Calculated properties

Within r²SCAN, KBiHf2O6 (space group Pmm2) (-1.5% uniaxial strain along [010]) is found to have a lattice constant a of 4.093 Å, a lattice constant b of 8.152 Å, a lattice constant c of 4.165 Å, a density of 8.376 g/cm³, a mean distance to the nearest neighbour of 2.132 Å and a shortest distance from Hf to its first shell of neighbours of 1.982 Å.
Within GW (G0W0@PBE), cubic barium metatitanate is found to have a computed band gap of 3.06 eV. Experimentally, it has a band gap of 3.41 eV (thermal gap from high-temperature equilibrium conductivity (above 600 C), conductivity minimum vs PO2).
Cs2AuInI6 (space group P4/mmm) was studied in SCAN (remark: doubtful: it includes the strain energy of another functional's geometry), where its energy of formation equals -1.08 eV per atom.
Within PBEsol, GaIn6P7 (space group R3m) (-1.6% (0001) biaxial strain) is found to have a strain normal to the (0001) plane of 0.970 %.
W2MoS5Se (space group Cm) ([010] axis strained uniaxially by -1%) was studied in PBE+D3(BJ), where its lattice constant a equals 12.36 Å, its lattice constant b equals 3.146 Å, its lattice constant c equals 9.551 Å, its density equals 7.343 g/cm³, its mean distance to the nearest neighbour equals 2.413 Å and its shortest distance from W to its first shell of neighbours equals 2.396 Å.
Al3V2As3 (space group R32) (on the lattice of In3V2As3) was studied in LDA, where its density of states within about 0.2 eV of the Fermi level equals 0.583 states/eV per atom, its spin polarisation near the Fermi level equals 33.29 % and its largest spin moment on one atom equals 2.377 μB.
orthorhombic silicon(IV) selenide was studied in PBE+D3(BJ), where its lowest optical phonon at the zone centre (negative if imaginary) equals 55.97 cm⁻¹.
Cs3BiSbI9 (space group P3m1) was studied in PBEsol, where its mean electron mass equals 0.24 electron masses.
Within SevenNet-0+D3(BJ) (machine-learned potential), ZrGeSi2O8 (space group Cmm2) is found to have a bulk modulus of 233 GPa.
fcc metallic silver was studied in PBE, where its density of states within about 0.2 eV of the Fermi level equals 0.275 states/eV per atom, its mean Fermi velocity equals 13.93 10⁵ m/s, its shear modulus (Hill average) equals 27.43 GPa, its Young's modulus (Hill average) equals 74.78 GPa, its elastic constant C11 equals 110.6 GPa and its elastic constant C12 equals 81.04 GPa. When Ag (Fm-3m) is measured, the shear modulus is 30.3 GPa (fcc), the Young's modulus is 80 GPa (fcc, 293 K), the C11 is 123 GPa and the C12 is 89.7 GPa (fcc, single crystal, 298 K).
CaMnTe2 (space group C2/m) ([010] axis strained uniaxially by -1.5%) was studied in PBE, where its largest spin moment on one atom equals 4.251 μB, its energy relative to the unstrained cell equals 1.248 meV/atom and its uniaxial stress, positive in tension equals -0.915 GPa.
ZrTaHf2N4 (space group R-3m) was studied in PBEsol, where its energy of formation equals -1.76 eV per atom.
Within PBEsol, YAlGa2N4 (space group I-4) (+1.6% strain along [001], no Poisson relaxation) is found to have a mean electron mass of 0.25 electron masses.
InB3N3P (space group Pmm2) was studied in vdW-DF-cx (remark: doubtful: the gap is so narrow that the bands may be inverted), where its hole mass (harmonic mean over directions) equals 0.630 m_e.
antifluorite K2ReCl6 (space group Fm-3m) was studied in PBEsol (remark: not the ground state), where its net moment equals 0.33 μB per atom.
coesite (SiO2) (space group C2/c) (+2.25% biaxial strain in the (001) plane) was studied in BKS (force field), where its volume equals 11.9 Å³ per atom. As measured, unstrained SiO2 (C2/c) has a volume of 11.39 Å³/atom (diffraction).